First-principles data

Compound & Space group & System & Theory & Remark & ΔE$_{f}$ [eV atom⁻¹] & expt. \\
\hline
Sc$_{3}$In$_{2}$N$_{5}$ & R$\bar{3}$m & - & PET-MAD-S 1.6+D3(BJ) (machine-learned potential) & - & -1.39 & - \\
Al$_{3}$In$_{2}$GaTe$_{3}$Se$_{3}$ & - & 2D form & PBEsol & - & -0.44 & - \\
BiSb$_{5}$Te$_{9}$ & Cm & - & r2SCAN+D3(BJ) & - & -0.15 & - \\
TiWO$_{5}$ & Pmn2$_{1}$ & - & PBE & - & -2.46 & - \\
La$_{2}$Y$_{2}$N$_{3}$F$_{3}$ & Pm & - & LDA & doubtful: it includes the strain energy of another functional's geometry & -2.79 & - \\
Ge2N2O & Cmc21 & - & PBEsol & - & -0.62 & - \\
WMoN$_{2}$ & P3m1 & - & r2SCAN+rVV10 & - & -0.22 & - \\
PtAg$_{2}$Au$_{3}$ & P4mm & - & WC & doubtful: it includes the strain energy of another functional's geometry & 0.01 & - \\
Na$_{2}$PtH$_{4}$ & I4/mmm & - & MACE-MPA-0 (machine-learned potential) & - & -0.44 & - \\
SnSiGeO$_{6}$ & P1 & - & PBE+D2 & doubtful: it includes the strain energy of another functional's geometry & -1.89 & - \\
epsilon-cobalt monosilicide & - & - & PBEsol & - & -0.74 & formation enthalpy = -95.9 kJ/mol, or -0.497 eV/atom (298 K) \\
Ge2Sb2Se5 & Cm & - & PBE & doubtful: it includes the strain energy of another functional's geometry & -0.19 & - \\
Sr$_{2}$Cl$_{3}$I & P$\bar{6}$m2 & - & LDA & - & -2.28 & - \\
SnBiSbTe4 & R3m & sheet, 1 layer & r2SCAN+rVV10 & doubtful: it includes the strain energy of another functional's geometry & -0.19 & - \\
FeCoMn$_{2}$ & F$\bar{4}$3m & - & PBEsol & doubtful: it includes the strain energy of another functional's geometry & 0.10 & - \\
MgZnSSe & I2$_{1}$2$_{1}$2$_{1}$ & - & WC & doubtful: it includes the strain energy of another functional's geometry & -1.02 & - \\
InBiGaAlSb$_{4}$ & I$\bar{4}$ & - & r2SCAN & - & -0.04 & - \\
HfSiC$_{2}$ & P3m1 & - & PW91 & doubtful: it includes the strain energy of another functional's geometry & -0.08 & - \\
Sc2Ge2Se5 & P-3m1 & sheet, 1 layer & rVV10 & - & -0.97 & - \\
chromium tribromide & - & 2D form & r2SCAN & doubtful: it includes the strain energy of another functional's geometry & -1.20 & - \\
Na$_{2}$SrCdSb$_{2}$ & Pmc2$_{1}$ & - & SevenNet-l3i5 (machine-learned potential) & - & -0.63 & - \\
AlGa$_{3}$B$_{2}$P$_{6}$ & Pm & - & PBE & - & -0.26 & - \\
CoNiBr4 & C2/m & sheet, 1 layer & PBE & doubtful: it includes the strain energy of another functional's geometry & -0.50 & - \\
WMoO6 & Pm & - & r2SCAN & doubtful: it includes the strain energy of another functional's geometry & -2.12 & - \\
MgCd$_{4}$SSe$_{4}$ & Imm2 & - & PBE+D4 & doubtful: it includes the strain energy of another functional's geometry & -0.72 & - \\
SnPtS$_{2}$Se$_{2}$ & Pm & 2D form, 1 layer & vdW-DF-cx & doubtful: it includes the strain energy of another functional's geometry & -0.37 & - \\
In$_{2}$AlGaP$_{3}$As & Cm & - & PET-OMat-S (machine-learned potential) & - & -0.35 & - \\
InGa$_{3}$PSb$_{3}$ & R3m & - & PET-OMAD-S (machine-learned potential) & - & -0.12 & - \\
Al$_{3}$GaO$_{6}$ & R3 & - & SevenNet-0 (machine-learned potential) & - & -2.75 & - \\
FeOCl-type titanium nitride iodide & - & 2D form, 1 layer & r2SCAN & doubtful: it includes the strain energy of another functional's geometry & -1.42 & - \\
In$_{4}$Ga$_{2}$Se$_{3}$S$_{3}$ & - & 2D form & PBEsol & doubtful: it includes the strain energy of another functional's geometry & -0.50 & - \\
wurtzite indium nitride & P6$_{3}$mc & - & MS2 & doubtful: it includes the strain energy of another functional's geometry & 0.04 & formation enthalpy = -17 kJ/mol (298 K, Barin thermochemical tables) \\